| compound | symmetry | case | functional | remark | result | expt. |
|---|---|---|---|---|---|---|
| RaNi₂Ge | P6₃/mmc, hexagonal | - | DFT-r2SCAN | - | electrical resistivity of a square nanowire 8 nm wide at 300 K (r2SCAN) 22.6 μΩ cm | - |
| GeCl₃ | R3̄, rhombohedral | - | DFT-HSE06 | - | calculated minimum direct energy gap 4.54 eV | - |
| KGeF3 | P21/m | - | HSE06+D3 | - | calculated minimum direct energy gap 4.95 eV; density ρ 3.12 g cm⁻³; energy relative to the most stable decomposition products 79 meV/atom | - |
| RbAgSe | Cmcm, orthorhombic | - | DFT-r2SCAN | - | density ρ 4.64 g cm⁻³; energy relative to the most stable decomposition products 20 meV/atom; atomisation energy per atom 2.84 eV/atom | - |
| Tc4Pt5B | R3m | - | time-dependent LDA | - | position of the main maximum of −Im(1/ε) in TD-DFT 30.8 eV | - |
| Li₂ZrHgCd₂ | P4/mmm, tetragonal | - | DFT-r2SCAN | - | net magnetization 0.0 μB/atom | - |
| PbTa2O6 | P-31m | - | r²SCAN+rVV10 | - | net magnetization 0.0 μB/atom | - |
| LaSnSb2 | C2221 | - | r²SCAN+rVV10 | - | density ρ 7.00 g cm⁻³; atomisation energy per atom 4.04 eV/atom; density of states at the Fermi level 0.53 per eV per atom | - |
| MgPdP | P6̄2m, hexagonal | - | DFT-r2SCAN | - | energy width ΔE of the transparent range above the lowest plasmon resonance 0.00 eV; energy width of the hyperbolic regime 0.00 eV; metric chroma (C*) 15; CIELAB lightness 61; color coordinate a* -8; CIELAB b* -12 | - |
| DyGa₂ | P6/mmm, hexagonal | - | DFT-r2SCAN | 4f moments left out | net magnetization 0.0 μB/atom | - |
| Hg₃Tl | Pm3̄m, cubic | - | DFT-r2SCAN | - | V/N 27 A^3/atom | volume 24.72 Å³/atom (diffraction) |
| Ir2ZnAl | Fm-3m | element: Zn | PBEsol, harmonic | - | softest optical mode frequency at q = 0 in GGA-PBEsol (negative if unstable) 151 cm⁻¹; PBEsol maximum zone-center phonon frequency without the nonanalytic term 320 cm⁻¹; PBEsol-calculated frequency of the lowest-lying cell-doubling phonon (negative for an unstable mode) 89 cm⁻¹; largest imaginary phonon frequency from PBEsol (shown as negative, 0 if none) 0 cm⁻¹; upper edge of the PBEsol phonon spectrum 357 cm⁻¹; mean vibrational frequency calculated with the PBEsol functional 194 cm⁻¹ | - |